calcite-type gallium orthoborate by DFT-r2SCAN -> atomic volume 9 Å³ per atom [experiment: volume 8.53 Å³/atom (100 K, diffraction)]
rock-salt lithium bromide (Fm3̄m, No. 225), pressurized to 1.5 GPa by PET-MAD-S 1.6 (machine-learned potential) -> atomic volume 19 Å³ per atom [experiment: LiBr (Fm-3m) at ambient pressure: volume 20.81 Å³/atom (diffraction)]
SrHfSb2Te2 (P4mm), -2.25% biaxial strain in the (100) plane by DFT-PBEsol -> atomic volume 27 Å³ per atom
CoNiSnSi (P4mm, No. 99), ε_biax = -1% in the (001) plane by AM05 -> atomic volume 13 Å³ per atom
titanium orthosilicate (TiSiO₄) (C2, No. 5) by rigid-ion Morse (force field) -> atomic volume 20 Å³ per atom
rock-salt CrN (Fm-3m) by optB86b-vdW (remark: not the ground state) -> atomic volume 9 Å³ per atom [experiment: volume 8.92 Å³/atom (diffraction)]
ordered CuIn₀.₅Ga₀.₅O₂ (C2/m, No. 12), pressurized to 2.5 GPa by MACE-MPA-0 (machine-learned potential) -> atomic volume 13 Å³ per atom
zinc-blende SiGe (F-43m), -0.8% biaxial strain in the (001) plane by PET-MAD-S 1.6 (machine-learned potential) -> atomic volume 21 Å³ per atom
CuAl₃ (P4/mmm, No. 123) by PBE+D3(BJ) -> atomic volume 14 Å³ per atom
ordered In₀.₂₅Ga₀.₇₅S (P3m1, No. 156) by rev-vdW-DF2 -> atomic volume 23 Å³ per atom
HfSn2SiO8 (Pm) by DFT-r2SCAN -> atomic volume 11 Å³ per atom
TiNi2Cu (Fm-3m) by DFT-PBEsol -> atomic volume 12 Å³ per atom